DFT results

C-type Lu2Si2O7(110) surface, 5.3 Å film / PBEsol / surface energy 1.18 J/m²
hexagonal MoP(11-20) surface, 11.3 Å film / PBE / D(E) averaged from about 0.2 eV below to about 0.2 eV above EF 0.748 states/eV per atom
omega-phase Ti(10-10) surface, 18.5 Å film / PBEsol / work function Φ 3.53 eV [lab value: Ti (P63/mmc): work function = 4.3 eV]
trigonal Al2InN2P in P3m1, no. 156 / LDA / D(E) averaged from about 0.4 eV below to about 0.4 eV above EF 0.074 states/eV per atom
tetragonal AlBP2 in P-4m2, no. 115 / LDA / mass density 2.691 g/cc / mean NN distance 2.096 Å / average distance d_avg from B to the 4 nearest atoms 2.030 Å / average distance d_avg from Al to the 4 nearest atoms 2.297 Å
trigonal B3AlN4(11-20) surface in P3m1, no. 156, 4.0 Å film / PBEsol / valence band maximum below the vacuum level 5.29 eV
rhombohedral GaIn4Sb5(11-20) surface in R3m, no. 160, 4.6 Å film / PBE+D3(BJ) (remark: doubtful: it includes the strain energy of another functional's geometry) / surface energy 0.45 J/m²
inverse spinel Ga2MgO4 in Imma, no. 74, neutral Ga-site vacancy (4-fold site), 28-atom cell / PBEsol / average outward relaxation of the first-neighbor shell around the defect 0.194 Å / maximum host-atom displacement Δr_max 0.198 Å
beta-Nb2N in P-31m, (11-20) surface, 5.2 Å film / PET-MAD-S 1.6 (machine-learned potential) / surface energy 2.93 J/m²
monoclinic SnTiSe4 in C2/m, no. 12, ultrathin sheet, 3 layers / PBE+D3(BJ) / D(E) averaged from about 0.2 eV below to about 0.2 eV above EF 0.252 states/eV per atom
Hf3S5Se in Cm, sheet, 1 layer / r2SCAN+D3(BJ) / valence band maximum below the vacuum level 6.42 eV
4H-CdI2 in P63mc, no. 186, ultrathin sheet, 1 layer / LDA / valence band maximum below the vacuum level 6.35 eV
monoclinic Cd2PbSeTe2 in Cm, no. 8, neutral Te-site vacancy (site 4 of 4), 36-atom cell, from the pure elements / SevenNet-l3i5+D3(BJ) (machine-learned potential) / ΔEf 1.62 eV
2H-SiC in P63mc, (11-20) surface, 4.6 Å film, hydrogen-capped / HSE06@PBE / computed E_gap 4.70 eV [lab value: bulk SiC (2H, P63mc): band gap = 3.2 eV]
SnMgI6, ultrathin sheet / LAK / valence band maximum below the vacuum level 6.70 eV
δ1-MoN, substitutional W impurity at the Mo site, 25% W / PBE / D(E) averaged from about 0.4 eV below to about 0.4 eV above EF 0.563 states/eV per atom
monoclinic PtSnSe4 in P2/m, no. 10, ultrathin sheet, 2 layers / LDA / conduction band minimum below the vacuum level 4.92 eV
orthorhombic Ga3Sb2P(010) surface in Imm2, no. 44, 18.7 Å film / PBE+D3(BJ) / surface energy 0.68 J/m²
ZB InP(110) surface, 22.9 Å film / PET-OMAD-S (machine-learned potential) / surface energy 0.70 J/m² [lab value: surface energy = 0.86 J/m² (single crystal, (110) face, indentation bend fracture)]
triclinic MgGe2O5 in P-1, no. 2 / mBJ / electron band mass 0.42 m_0
trigonal AlGaN2 in P3m1, no. 156, neutral N-site vacancy (next to 4 Ga), 32-atom cell / PBE+D3(BJ) (remark: doubtful) / total spin moment ms of the cell 0.188 Bohr magnetons / largest local magnetic moment (spin contribution) 0.053 Bohr magnetons
monoclinic CdCoSb2S2 in Pm, no. 6, substitutional Se impurity at the S site (next to 2 Cd, 1 Co and 1 Sb), 1 in 8 / rev-vdW-DF2 / D(E) averaged from about 0.4 eV below to about 0.4 eV above EF 0.337 states/eV per atom
SnGeSe2 in Pmc21, neutral Ge-on-Sn antisite, 32-atom cell, from the pure elements / rVV10 / ΔEf 0.42 eV
Sb, slab cut parallel to the (0001) plane, about 15 Å thick, with As for the outermost Sb / PBEsol / D(E) averaged from about 0.2 eV below to about 0.2 eV above EF 0.158 states/eV per atom
trigonal Ga2SrH2 in P-3m1, no. 164, neutral interstitial H, 30-atom cell / PBE / D(E) averaged from about 0.4 eV below to about 0.4 eV above EF 0.106 states/eV per atom
cubic Mg in Fm-3m, no. 225, neutral N in an interstitial position, 27-atom cell, from the pure elements / PET-OMat-S (machine-learned potential) / ΔEf -1.17 eV
rhombohedral GaS in R-3m, no. 166 / PBE0+D3(BJ)-ATM / computed direct gap Eg,dir 3.126 eV [lab value: GaS (3-layer polytype, R-3m): band gap = 2.55 eV (film, room-temperature photoluminescence)]
rhombohedral Ti2InLiO6 in R3, no. 146, substitutional Sn impurity at the In site, 1 in 4 / PBEsol / computed maximum bandgap in the neighbourhood of the Fermi energy 2.855 eV / computed ε(lowest unoccupied) − ε(highest occupied) 0.000 eV
γ-Y2Si2O7(010) surface, 5.4 Å film / PBEsol / mean NN distance 1.738 Å / slab thickness between the outermost nuclei 4.204 Å / shortest interatomic distance 1.629 Å
CaAu2Cd in Fm-3m, Ag substituting for Au, 1 in 16 / WC / D(E) averaged from about 0.4 eV below to about 0.4 eV above EF 0.370 states/eV per atom
monoclinic NbLiO3(001) surface in C2/c, no. 15, 14.7 Å film / SevenNet-0 (machine-learned potential) / surface energy 1.69 J/m²
WC-type NbN(11-20) surface, 5.9 Å film / MACE-MPA-0 (machine-learned potential) / surface energy 2.38 J/m²